Computed values

TiSnPtS6 (#146), -2.4% biaxial strain in the (0001) plane
functional: SevenNet-0+D3(BJ) (machine-learned potential)
remark: doubtful: it relaxed to a cell whose proportions differ from the given one's by over 8%; without LO-TO splitting
ω_max(Γ): 340 cm⁻¹

orthorhombic barium indate, -1.2% uniaxial strain along [100]
functional: HSE06
calculated energy band gap: 2.24 eV
experiment: Ba2In2O5 (Ima2): optical gap = 2.94 eV (at an unstated temperature, by diffuse reflectance spectroscopy, on a polycrystal)

ZrPtZn2 (#63)
functional: HSE06
electronic density of states near the Fermi level (within about 0.2 eV): 0.252 states/eV per atom

HfMoGe (#62), -0.5% biaxial strain in the (010) plane
functional: r2SCAN
electronic density of states near the Fermi level (within about 0.4 eV): 0.411 states/eV per atom
E(ε) − E(0): 0.659 meV per atom
mean biaxial stress (tension positive): -1.308 GPa

WRu3Cu2 (#123)
functional: r2SCAN+SOC
electronic density of states near the Fermi level (within about 0.2 eV): 1.311 states/eV per atom

Au2SnBr6 (#148), at 4 GPa
functional: HSE06+D3
remark: doubtful: two programs disagree under rVV10
c-axis length: 17.73 Å

K2LiScBr6 (#87)
functional: r2SCAN
ΔEf: -2.05 eV atom⁻¹

Ba2TlTaO6 (Fm-3m), -0.8% uniaxial strain along [001]
functional: HSE06
calculated smallest direct gap: 4.340 eV
E(ε) − E(0): 0.516 meV per atom
applied uniaxial stress (σ > 0 for tension): -1.404 GPa

TiTa3C2P2 (P3m1), on the lattice of TiV3C2P2
functional: HSE06
electronic density of states near the Fermi level (within about 0.2 eV): 0.193 states/eV per atom

MgPb2Br5Cl (#8)
functional: r2SCAN
effective mass of electrons: 0.55 mₑ

InGa2AlSbAs3 (#38)
functional: PET-MAD-S 1.6 (machine-learned potential)
bulk modulus: 58 GPa

PbSi3CGe3 (#25), +3.6% biaxial strain in the (100) plane, other dimensions held
functional: PBEsol
softest optical mode frequency at q = 0 (negative if unstable): 74.67 cm⁻¹

ordered GaP0.8Sb0.2 (#160)
functional: PBEsol
ΔEf: -0.30 eV atom⁻¹

MgHf2O5 (Cmcm)
functional: PBEsol
mean clamped-ion dielectric constant: 3.832
direction-averaged n(0): 1.958

B7N4P3 (I-4m2), at 3 GPa
functional: PBEsol
remark: without LO-TO splitting
ω_max(Γ): 1068 cm⁻¹

CaAlAsO (#186)
functional: PBEsol
direction-averaged n(0): 2.584
birefringence (ne − no): -0.465

SrZnC2O6 (#148)
functional: r2SCAN
calculated energy band gap: 4.65 eV

Li2Pd3O4 (#71)
functional: MACE-MPA-0 (machine-learned potential)
max. Γ phonon freq. (computed cell): 552.4 cm⁻¹

TaNbWCu3 (#6)
functional: r2SCAN
mean atomic volume: 14.4 Å3/atom

Zr3Te3SSe2 (#8)
functional: LDA
mean atomic volume: 26.3 Å3/atom

VMo3 (#123)
functional: HSE06
electronic density of states near the Fermi level (within about 0.2 eV): 0.403 states/eV per atom
mean Fermi velocity ⟨vF⟩: 7.183 10⁵ m/s
Voigt–Reuss–Hill shear modulus: 120.1 GPa
Young's modulus (Voigt–Reuss–Hill average): 314.1 GPa
stiffness matrix element C11: 420.4 GPa
stiffness matrix element C12: 240.2 GPa

Pt5Rh (#189)
functional: PET-OMat-S (machine-learned potential)
Voigt–Reuss–Hill shear modulus: 40.07 GPa
Young's modulus (Voigt–Reuss–Hill average): 113.6 GPa
stiffness matrix element C11: 322.9 GPa
stiffness matrix element C12: 200.6 GPa
stiffness matrix element C13: 180.0 GPa
stiffness matrix element C33: 308.0 GPa

YRh3Sn2 (#183)
functional: SOGGA
ΔEf: -0.70 eV atom⁻¹

Hf3Ru2Co (#123)
functional: PET-OMat-S (machine-learned potential)
bulk modulus: 176 GPa

Li2TlAsBr6 (#148)
functional: HSE06
calculated smallest direct gap: 3.286 eV
hole effective mass (harmonic mean over directions): 0.640 mₑ

TaMoN (#129)
functional: r2SCAN-L
ΔEf: -0.84 eV atom⁻¹

NiAs-type SnCu (P63/mmc), +4.5% shear strain between [0001] and [11-20]
functional: HSE06
remark: without LO-TO splitting
ω_max(Γ): 225 cm⁻¹

InBPSb (R3m), -1% uniaxial strain along [0001]
functional: r2SCAN
E(ε) − E(0): 1.266 meV per atom
applied uniaxial stress (σ > 0 for tension): -1.787 GPa

VF5 (P4/n), at 3 GPa
functional: SevenNet-l3i5+D3(BJ) (machine-learned potential)
remark: doubtful: it relaxed to a cell whose proportions differ from the given one's by over 8%
mean atomic volume: 11.8 Å3/atom
experiment: VF5 (Pnma) at ambient pressure: volume = 14.16 Å³/atom (diffraction)

BaCaAu2Ag2 (P-3m1), at 4 GPa
functional: MS-B86bl
electronic density of states near the Fermi level (within about 0.2 eV): 0.299 states/eV per atom

BaAu2P4 (Fddd)
functional: HSE06
a-axis lattice constant: 6.401 Å
lattice parameter b: 9.106 Å
c-axis length: 22.49 Å
ρ_calc: 6.638 g/cm3
mean distance to the closest neighbouring atom: 2.416 Å
minimum distance from Au to its nearest neighbors: 2.363 Å
experiment: a = 6.517, b = 8.867, c = 21.844 Å (293 K, diffraction, on the paper's own axes)

Si3C2 (#8), -1.6% biaxial strain in the (001) plane
functional: MEAM (force field)
remark: doubtful: it relaxed to a cell whose proportions differ from the given one's by over 8%
softest optical mode frequency at q = 0 (negative if unstable): 117.4 cm⁻¹